{"compound": "CaF4Sn", "space_group": "P4/nmm", "method": "PET-MAD-S 1.6+D3(BJ) (machine-learned potential)", "volume [Å³/atom]": 14.5}
{"compound": "GdRh3B", "space_group": "Pm-3m", "system": "-3.6% uniaxial strain along [001]", "method": "MACE-MPA-0 (machine-learned potential)", "volume [Å³/atom]": 14.8, "experimental value": "unstrained GdRh3B (Pm-3m): volume 14.64 Å³/atom (diffraction)"}
{"compound": "Mo2Si6V", "space_group": "Fmmm", "method": "DFT-PBE", "density of states within about 0.2 eV of the Fermi level [states/eV per atom]": 0.356}
{"compound": "GeMg2O6Ti", "space_group": "R3", "method": "DFT-PBE", "lowest optical phonon at the zone centre (negative if imaginary) [cm⁻¹]": 188.2, "mean electronic relative permittivity": 4.306}
{"compound": "Au4In3Sn", "space_group": "Pmm2", "method": "DFT-PBEsol", "remark": "doubtful: the k-mesh, or the interpolation on it, may be too coarse", "density of states within about 0.2 eV of the Fermi level [states/eV per atom]": 0.310}
{"compound": "Mo3N4W", "space_group": "P-6m2", "system": "[11-20]–[1-100] shear strain: +3.6%", "method": "revPBE", "density of states within about 0.2 eV of the Fermi level [states/eV per atom]": 0.362}
{"compound": "CNZr2", "space_group": "P4/mmm", "method": "DFT-PBE", "resistivity times mean free path, ρλ (mean over directions) [10⁻¹⁶ Ω m²]": 11.52, "resistivity times mean free path, ρλ (in the basal plane) [10⁻¹⁶ Ω m²]": 11.91, "resistivity times mean free path, ρλ (along c) [10⁻¹⁶ Ω m²]": 10.80, "Poisson's ratio (Hill average)": 0.207, "longitudinal speed of sound in a polycrystal [km/s]": 8.257, "transverse speed of sound in a polycrystal [km/s]": 5.021}
{"compound": "AlInN2Zr4", "space_group": "P-6m2", "method": "PET-OMAD-S (machine-learned potential)", "shear modulus (Hill average) [GPa]": 80.12, "Young's modulus (Hill average) [GPa]": 199.6, "elastic constant C11 [GPa]": 233.1, "elastic constant C12 [GPa]": 78.09, "elastic constant C13 [GPa]": 81.46, "elastic constant C33 [GPa]": 230.3}
{"compound": "Ba2O6SnTi", "space_group": "P4/mmm", "method": "DFT-PBEsol", "computed band gap [eV]": 1.82}
{"compound": "CHf2N", "space_group": "Pmmm", "method": "optB86b-vdW", "density of states within about 0.4 eV of the Fermi level [states/eV per atom]": 0.223}
{"compound": "Mg2Cd3Hg3Te8", "space_group": "P222", "method": "GLLB-SC", "mean electron effective mass [m_e]": 0.08}
{"compound": "Hf2Li", "space_group": "I4/mmm", "method": "DFT (LDA)", "volume [Å³/atom]": 19.5}
{"compound": "zirconium oxide", "space_group": "P4_2/nmc", "system": "-1.2% (001) biaxial strain", "method": "CHGNet 0.3.0 (machine-learned potential)", "volume [Å³/atom]": 11.5, "experimental value": "unstrained ZrO2 (P42/nmc): volume 11.16 Å³/atom (diffraction)"}
{"compound": "zincblende indium monophosphide", "space_group": "F-43m", "method": "DFT-HSE06", "computed band gap [eV]": 1.03, "experimental value": "band gap 1.34 eV (zinc blende, 300 K)"}
{"compound": "AlGa2LuO6", "space_group": "R3", "method": "DFT-PBEsol", "remark": "without LO-TO splitting", "highest zone-center phonon frequency [cm-1]": 681}
{"compound": "GaInN2", "space_group": "Cm", "system": "uniaxial [100] strain of +3%", "method": "RPBE", "remark": "doubtful: the gap is so narrow that the bands may be inverted", "hole mass (harmonic mean over directions) [m_e]": 0.126}
{"compound": "CoNi4Si10", "space_group": "R-3m", "method": "revPBE", "density of states within about 0.4 eV of the Fermi level [states/eV per atom]": 0.249}
{"compound": "alpha-NaOH", "space_group": "Cmcm", "system": "-3% uniaxial strain along [010]", "method": "DFT-PBE", "remark": "without LO-TO splitting", "highest zone-center phonon frequency [cm-1]": 3712}
{"compound": "Y2OSe2", "system": "sheet, on the lattice of Bi2OSe2", "method": "DFT-r2SCAN", "computed smallest direct gap [eV]": 0.821}
{"compound": "MoReSe4", "space_group": "P-6m2", "method": "r²SCAN+rVV10", "density of states within about 0.2 eV of the Fermi level [states/eV per atom]": 0.544}
{"compound": "sodium iron trifluoride", "space_group": "Cmcm", "method": "DFT-r2SCAN", "largest spin moment on one atom [μB]": 3.716, "experimental value": "NaFeF3 (Pnma): ordered moment 4.246 μB (for Fe, 2 K, neutron powder diffraction)"}
{"compound": "TaSbO5", "space_group": "Pm", "method": "PET-OMAD-S (machine-learned potential)", "remark": "without LO-TO splitting", "highest zone-center phonon frequency [cm-1]": 861}
{"compound": "CdHg4Te5", "space_group": "I-4m2", "system": "+1.5% (100) biaxial strain", "method": "LAK", "energy relative to the unstrained cell [meV/atom]": 3.034, "mean in-plane stress, positive in tension [GPa]": 0.871}
{"compound": "calcium difluoride", "space_group": "P4_2/mnm", "system": "+3.6% (001) biaxial strain", "method": "DFT (LDA)", "remark": "without LO-TO splitting", "highest zone-center phonon frequency [cm-1]": 422, "experimental value": "unstrained CaF2 (fluorite, Fm-3m): highest zone-centre phonon 320 cm⁻¹ (Raman spectroscopy)"}
{"compound": "Co2Ir", "space_group": "I4/mmm", "system": "at 10 GPa", "method": "PW91", "density of states within about 0.4 eV of the Fermi level [states/eV per atom]": 1.404, "largest spin moment on one atom [μB]": 1.387}
{"compound": "MoReS2Te2", "space_group": "P-6m2", "method": "revPBE", "density of states within about 0.2 eV of the Fermi level [states/eV per atom]": 0.338}
{"compound": "Ba2F2GaO4Sc", "space_group": "I4/mmm", "system": "+1% (110) biaxial strain", "method": "mBJ", "remark": "doubtful", "hole mass (harmonic mean over directions) [m_e]": 1.335}
{"compound": "BN", "space_group": "F-43m", "method": "rev-vdW-DF2", "longitudinal speed of sound in a polycrystal [km/s]": 16.02, "transverse speed of sound in a polycrystal [km/s]": 10.53, "elastic Debye temperature [K]": 1898, "experimental value": "longitudinal speed of sound 16365 m/s (cubic, polycrystal, sintered single-phase compact), transverse speed of sound 11.2 km/s (zinc blende, orientational average, inelastic X-ray scattering), Debye temperature 1700 K (zincblende, derived from infrared spectrum, infrared spectroscopy)"}
{"compound": "La4NiOS6", "space_group": "P6_3mc", "method": "DFT-PBE", "largest spin moment on one atom [μB]": 1.246}
{"compound": "CdO2Pb", "space_group": "P4mm", "method": "r²SCAN+rVV10", "volume [Å³/atom]": 17.5}
{"compound": "zinc-blende GaAs", "space_group": "F-43m", "method": "DFT-r2SCAN", "volume [Å³/atom]": 22.9, "experimental value": "volume 22.59 Å³/atom (diffraction)"}
{"compound": "GeMoSi", "space_group": "P4/mmm", "method": "SevenNet-l3i5 (machine-learned potential)", "remark": "without LO-TO splitting", "highest zone-center phonon frequency [cm-1]": 412}